{"compound": "K2NaSb", "space_group": "#216", "method": "hybrid DFT (HSE06)", "volume [A^3/atom]": 33.6}
{"compound": "GaMg", "space_group": "#166", "lab value": "GaMg (I41/a): volume 19.16 Å³/atom (diffraction)", "method": "PET-OMat-S (machine-learned potential)", "volume [A^3/atom]": 19.6}
{"compound": "AlNb2", "space_group": "#139", "method": "DFT (PBEsol)", "volume [A^3/atom]": 17.0}
{"compound": "AgPd2Sc3", "space_group": "#123", "method": "DFT (r2SCAN)", "volume [A^3/atom]": 18.6}
{"compound": "Cu4SnZr", "space_group": "#216", "method": "MACE-MPA-0 (machine-learned potential)", "volume [A^3/atom]": 15.0}
{"compound": "BaTaO3", "space_group": "Pm-3m", "method": "DFT (PBEsol)", "volume [A^3/atom]": 13.5}
{"compound": "Ba2AgO4", "space_group": "I4/mmm", "method": "vdW-DF3-opt2", "volume [A^3/atom]": 16.3}
{"compound": "Ag2Al2Cu2HfZr", "space_group": "#115", "method": "DFT (PBEsol)", "volume [A^3/atom]": 16.1}
{"compound": "C3GeSi6Sn2", "space_group": "#42", "method": "DFT (r2SCAN)", "volume [A^3/atom]": 17.8}
{"compound": "BiCuSnTe", "space_group": "#160", "method": "DFT (r2SCAN)", "volume [A^3/atom]": 31.4}
{"compound": "AlB7N8", "space_group": "P3m1", "system": "+0.5% biaxial strain in the (0001) plane", "method": "GFN1-xTB (tight binding)", "volume [A^3/atom]": 6.6}
{"compound": "zinc-blende indium(III) antimonide", "space_group": "#216", "system": "at 2 GPa", "lab value": "InSb (F-43m) at ambient pressure: volume 33.85 Å³/atom (diffraction)", "method": "DFT (PBEsol)", "volume [A^3/atom]": 33.3}
{"compound": "Ag2BaSn2", "space_group": "#139", "system": "-0.75% biaxial strain in the (100) plane", "lab value": "unstrained Ag2BaSn2 (I4/mmm): volume 26.26 Å³/atom (diffraction)", "method": "optB88-vdW", "volume [A^3/atom]": 28.2}
{"compound": "Ca2In4OS7", "space_group": "#160", "method": "SevenNet-0+D3(BJ) (machine-learned potential)", "volume [A^3/atom]": 23.0}
{"compound": "CsSiO6I", "space_group": "P312", "method": "DFT (r2SCAN)", "volume [A^3/atom]": 15.9}
{"compound": "MgAgSb", "space_group": "F-43m", "lab value": "MgAgSb (I-4c2): volume 22.27 Å³/atom (diffraction)", "method": "DFT (LDA)", "volume [A^3/atom]": 21.8}
{"compound": "BCaMg2N3", "space_group": "#194", "system": "-1% biaxial strain in the (0001) plane", "method": "LAK", "volume [A^3/atom]": 14.3}
{"compound": "Nb5Ru", "space_group": "P4/mmm", "method": "DFT (r2SCAN)", "volume [A^3/atom]": 17.2}
{"compound": "MoN3V2", "space_group": "#155", "method": "PET-MAD-S 1.6 (machine-learned potential)", "volume [A^3/atom]": 9.1}
{"compound": "cubic NaTaO3", "space_group": "Pm-3m", "lab value": "volume 12.15 Å³/atom (diffraction)", "method": "SCAN+rVV10", "volume [A^3/atom]": 12.2}
{"compound": "BaRhAl4Si2", "space_group": "P4/mmm", "method": "DFT (PBEsol)", "volume [A^3/atom]": 18.7}
{"compound": "Ag2Ba2S2Se3TeY2", "space_group": "#8", "method": "PET-OMAD-S (machine-learned potential)", "volume [A^3/atom]": 25.7}
{"compound": "CuLaY2", "space_group": "#99", "method": "DFT (LDA)", "volume [A^3/atom]": 25.8}
{"compound": "CaGa4Zn2", "space_group": "#139", "method": "r2SCAN+SOC", "volume [A^3/atom]": 18.4}